Li2NaBrI2 (I4/mmm) by GW (G0W0@r2SCAN) → calculated electronic band gap 6.26 eV
AlGa3Sb3As (Cm) by HSE12 → calculated electronic band gap 0.74 eV
ScYGe2O7 (C2), -2.4% biaxial strain in (001), no Poisson relaxation by DD-RSH-CAM → calculated electronic band gap 8.09 eV
YSeH (P63/mmc) by TASK → calculated electronic band gap 2.87 eV
Sn2Au (R-3m), sheared by +0.75% between the [11-20] and [0001] axes by DFT-HSE06 → calculated electronic band gap 0.00 eV; vs experiment: unstrained Sn2Au (Pbca): band gap 0 eV (a metal, no gap)
B7P2Bi3Sb2 (R3m) by DFT-PBEsol (remark: doubtful: the gap is so narrow that the bands may be crossed or inverted) → calculated electronic band gap 0.09 eV
Sc2GeSb2Te7 (P-3m1) by PBEsol0 → calculated electronic band gap 1.05 eV
Au2BaSiTe3Se (P1), ε_[100] = +1.6%, uniaxial by DFT-HSE06 → calculated electronic band gap 1.46 eV
Y3PTe2 (P-3m1) by DFT-HSE06 → calculated electronic band gap 0.00 eV
Cu2RbCs3P2 (Pm) by DFT-HSE06 → calculated electronic band gap 1.51 eV
Al3P2As (P3m1), at 3 GPa by DFT (LDA) → calculated electronic band gap 1.13 eV
Sc2SrSnO6 (R3) by DFT-HSE06 → calculated electronic band gap 4.93 eV
SrCa3O4 (Pm-3m), +1% biaxial strain in the (001) plane by DFT-HSE06 → calculated electronic band gap 4.95 eV
SnPb7Se8 (P4/mmm), cell parameters taken from Pb7SnS8 by DFT (LDA) → calculated electronic band gap 0.00 eV
Ru4La4SiGe3 (I4mm) by HISS → calculated electronic band gap 0.00 eV
HgCdS2 (I-42d) by DFT-HSE06 → calculated electronic band gap 1.23 eV
InAl5As6 (P-31m), uniaxial [1-100] strain of -3%, laterally clamped by HSE03 → calculated electronic band gap 0.00 eV
PdNiMg2 (Fm-3m) by vdW-DF2 → calculated electronic band gap 0.00 eV
Sn2SSe3 (Pmn21) by HLE17 → calculated electronic band gap 1.01 eV
BeCd4SeTe4 (R3m) by TASK → calculated electronic band gap 1.79 eV
BaSr3S4 (P4/mmm) by evGW0@r2SCAN → calculated electronic band gap 4.05 eV
ZnCd2SSe2 (P3m1) by HSE03 → calculated electronic band gap 1.55 eV
Rb2PdF3I (Amm2) by DFT-HSE06 → calculated electronic band gap 2.00 eV
Ta2O5 (Pmmn), +1% uniaxial strain along [001] by DFT-HSE06 → calculated electronic band gap 3.99 eV; vs experiment: unstrained Ta2O5 (Amm2): band gap 4.0 eV (powder, diffuse reflectance)